| Formula | Space group | System | Method | Remark | Result | measured |
|---|---|---|---|---|---|---|
| Sc2BaB2O7 | #63 | - | r²SCAN+rVV10 | - | mean electron effective mass 0.95 m_e | - |
| Y3Li4Ge4 | Immm | - | vdW-DF-cx | - | computed band gap 0.00 eV | - |
| WCo3 | P4/mmm | - | PBEsol | - | computed band gap 0.00 eV | - |
| KAsS3 | #71 | - | M06-SX | - | computed smallest direct gap 2.785 eV | - |
| MnCoFe | #62 | +1% uniaxial strain along [010] | HSE12s | - | volume 10.3 Å³/atom | - |
| rock-salt ZrS | - | - | r²SCAN | - | density of states within about 0.2 eV of the Fermi level 0.650 states/eV per atom; mean Fermi velocity 7.914 10⁵ m/s | - |
| HgCd3Te4 | #42 | -0.75% uniaxial strain along [110] | HSE06 | - | computed smallest direct gap 1.057 eV; hole mass (harmonic mean over directions) 0.195 m_e | Cd0.75Hg0.25Te (alloy, F-43m): optical gap 1.15 eV (film, electrodeposited as x = 0.72, annealed at 300 C with Hg loss, optical absorption) |
| Mo2Ru5 | R-3m | - | PBEsol | - | bulk modulus 315 GPa | - |
| rock-salt TiC | Fm-3m | - | r²SCAN | - | density of states within about 0.2 eV of the Fermi level 0.126 states/eV per atom | - |
| CaNb2Se6 | C2/m | - | MS-B86bl | - | computed smallest direct gap 0.755 eV | - |
| NiPtHf2Si2 | #160 | on the lattice of Ti2PtNiSi2 | HSE06 | - | computed smallest direct gap 1.856 eV | - |
| C18H14O2S2 | #2 | at 2 GPa | PET-MAD-S 1.6+D3(BJ) (machine-learned potential) | - | volume 9.1 Å³/atom | C18H14O2S2 (P-1) at ambient pressure: volume 10.94 Å³/atom (293 K, diffraction) |
| Al6Fe5Mn | #123 | +2.25% shear strain between [110] and [001] | rMS-RPBEl | - | computed band gap 0.00 eV | - |
| GaCo2Sc3 | #123 | spins ferromagnetic | r²SCAN | doubtful: it includes the strain energy of another functional's geometry | formation energy -0.46 eV/atom | - |
| Pd6Se | R-3m | -1% uniaxial strain along [1-100] | r²SCAN | - | volume 15.4 Å³/atom | - |
| In5N2P2Sb | I-4m2 | - | revTPSS | - | density of states within about 0.2 eV of the Fermi level 0.183 states/eV per atom | - |